DFT results

According to DFT (LDA), tetragonal PbSnSe<sub>2</sub> (lead tin selenide) (P4/mmm) (+1.6% biaxial strain in the (001) plane) (remark: without LO-TO splitting) has a highest zone-center phonon frequency of 107 cm⁻¹.
At the DFT-PBEsol level, BaY3Pd (Pm-3m) (remark: without LO-TO splitting) shows a highest zone-center phonon frequency of 197 cm⁻¹.
At the PET-OMat-S (machine-learned potential) level, ScPSe (I4/mmm) (remark: without LO-TO splitting) shows a highest zone-center phonon frequency of 258 cm⁻¹.
At the DFT (r2SCAN) level, tetragonal SnPb<sub>2</sub>CGe<sub>2</sub> (I-4m2) (remark: without LO-TO splitting) shows a highest zone-center phonon frequency of 414 cm⁻¹.
According to hybrid DFT (HSE06), tetragonal Ti-Co-Al compound TiCo<sub>2</sub>Al<sub>2</sub> (I4/mmm) (at 6 GPa) (remark: doubtful: it relaxed to a cell whose proportions differ from the given one's by over 8%; without LO-TO splitting) has a highest zone-center phonon frequency of 333 cm⁻¹.
At the DFT (r2SCAN) level, orthorhombic ordered In<sub>0.25</sub>Al<sub>0.75</sub>P (Pmm2) (remark: without LO-TO splitting) shows a highest zone-center phonon frequency of 443 cm⁻¹.
According to DFT-PBEsol, tetragonal Cu<sub>2</sub>CdSnTe<sub>4</sub> (copper cadmium tin telluride) (I-42m) (+1.6% uniaxial strain along [001]) (remark: without LO-TO splitting) has a highest zone-center phonon frequency of 183 cm⁻¹. In experiments on unstrained Cu2CdSnTe4 (I-42m), the highest zone-centre phonon is 196 cm⁻¹ (powder, Raman).
According to SevenNet-l3i5 (machine-learned potential), cubic BaWF<sub>6</sub> (barium tungsten fluoride) (Fm-3m) (+1% uniaxial strain along [001]) (remark: without LO-TO splitting) has a highest zone-center phonon frequency of 592 cm⁻¹.
At the DFT (r2SCAN) level, tetragonal ordered MgSe<sub>0.2</sub>Te<sub>0.8</sub> (I-4m2) (-3% biaxial strain in the (001) plane, other dimensions held) (remark: without LO-TO splitting) shows a highest zone-center phonon frequency of 318 cm⁻¹.
According to PET-MAD-S 1.6 (machine-learned potential), tetragonal copper(II) oxide (P4<sub>2</sub>/mmc) (-2.4% uniaxial strain along [100], other dimensions held) (remark: without LO-TO splitting) has a highest zone-center phonon frequency of 557 cm⁻¹. Experimentally, unstrained CuO (monoclinic (tenorite), C2/c) has a highest zone-centre phonon of 625 cm⁻¹ (powder, 300 K, Raman spectroscopy).
According to PET-OMat-S (machine-learned potential), tetragonal V-Pd compound V<sub>2</sub>Pd (P4/nmm) (at 4 GPa) (remark: without LO-TO splitting) has a highest zone-center phonon frequency of 316 cm⁻¹.
According to DFT (r2SCAN), orthorhombic Ca-Ni-Pt-Ga compound Ca<sub>2</sub>NiPtGa (Imm2) (at 6 GPa) (remark: without LO-TO splitting) has a highest zone-center phonon frequency of 255 cm⁻¹.
At the DFT (r2SCAN) level, rhombohedral MgZrN<sub>2</sub> (magnesium zirconium nitride) (R-3m) (at 5 GPa) (remark: without LO-TO splitting) shows a highest zone-center phonon frequency of 660 cm⁻¹.
At the DFT-PBEsol level, CsAuPbTe2 (Cmme) (remark: without LO-TO splitting) shows a highest zone-center phonon frequency of 193 cm⁻¹.
According to DFT-PBEsol, monoclinic Sb<sub>2</sub>O<sub>2</sub>S (C2/c) (remark: without LO-TO splitting) has a highest zone-center phonon frequency of 529 cm⁻¹.
According to DFT-PBEsol, tetragonal BaLaTi<sub>2</sub>O<sub>5</sub> (barium lanthanum titanium oxide) (P4/mmm) (remark: without LO-TO splitting) has a highest zone-center phonon frequency of 494 cm⁻¹.
At the HSEsol level, orthorhombic ordered Sn<sub>0.5</sub>Ge<sub>0.5</sub>S<sub>2</sub> (Cmmm) (remark: without LO-TO splitting) shows a highest zone-center phonon frequency of 404 cm⁻¹.
According to PET-MAD-S 1.6 (machine-learned potential), hexagonal FrScS<sub>2</sub> (francium scandium sulfide) (P6<sub>3</sub>/mmc) (on the lattice of FrScSe2) (remark: without LO-TO splitting) has a highest zone-center phonon frequency of 308 cm⁻¹.
According to DFT-PBEsol, orthorhombic K<sub>2</sub>CuCl (potassium copper chloride) (Cmcm) (remark: without LO-TO splitting) has a highest zone-center phonon frequency of 250 cm⁻¹.
According to hybrid DFT (HSE06), tetragonal Mg-Ag-Zn compound MgAgZn<sub>2</sub> (P4/mmm) (remark: without LO-TO splitting) has a highest zone-center phonon frequency of 243 cm⁻¹.
At the DFT (r2SCAN) level, MgP2 (Pna21) (remark: without LO-TO splitting) shows a highest zone-center phonon frequency of 466 cm⁻¹.
At the DFT-PBEsol level, BaCuAlSi2 (I-4m2) (+0.8% uniaxial strain along [001]) (remark: without LO-TO splitting) shows a highest zone-center phonon frequency of 353 cm⁻¹.
According to MACE-MPA-0 (machine-learned potential), tetragonal LiNaSO<sub>4</sub> (I-4) (remark: without LO-TO splitting) has a highest zone-center phonon frequency of 1034 cm⁻¹.
At the hybrid DFT (HSE06) level, tetragonal manganese disilicide (P4/mmm) (remark: doubtful: differences from other cells or methods may come from unequal k-meshes, smearings or other settings; without LO-TO splitting) shows a highest zone-center phonon frequency of 539 cm⁻¹.
At the PET-OMAD-S+D3(BJ) (machine-learned potential) level, tetragonal ordered ZnSe<sub>0.8</sub>Te<sub>0.2</sub> (I-4m2) (-1% biaxial strain in the (100) plane) (remark: without LO-TO splitting) shows a highest zone-center phonon frequency of 243 cm⁻¹.
According to DFT-PBEsol, triclinic In<sub>4</sub>AlGaAs<sub>4</sub>Sb<sub>2</sub> (P1) (remark: without LO-TO splitting) has a highest zone-center phonon frequency of 332 cm⁻¹.
At the DFT-PBEsol level, Ca3SeC3 (Cmmm) (+1.5% uniaxial strain along [010]) (remark: without LO-TO splitting) shows a highest zone-center phonon frequency of 1654 cm⁻¹.
At the DFT (LDA) level, orthorhombic AuSnSb<sub>2</sub> (gold tin antimonide) (Cmmm) (remark: without LO-TO splitting) shows a highest zone-center phonon frequency of 149 cm⁻¹.
According to hybrid DFT (HSE06), hexagonal La-Ni-Cu compound LaNi<sub>3</sub>Cu<sub>2</sub> (P6/mmm) (+2.4% biaxial strain in the (0001) plane, other dimensions held) (remark: without LO-TO splitting) has a highest zone-center phonon frequency of 266 cm⁻¹.
At the DFT (r2SCAN) level, tetragonal KP<sub>3</sub> (potassium phosphide) (I4/mcm) (on the lattice of RbP3) (remark: without LO-TO splitting) shows a highest zone-center phonon frequency of 814 cm⁻¹.
According to r2SCAN+D3(BJ), hexagonal titanium(IV) sulfide (P6<sub>3</sub>mc) (remark: without LO-TO splitting) has a highest zone-center phonon frequency of 403 cm⁻¹.
At the DFT (r2SCAN) level, orthorhombic Zr<sub>3</sub>NiO (zirconium nickel oxide) (Cmcm) (remark: without LO-TO splitting) shows a highest zone-center phonon frequency of 418 cm⁻¹.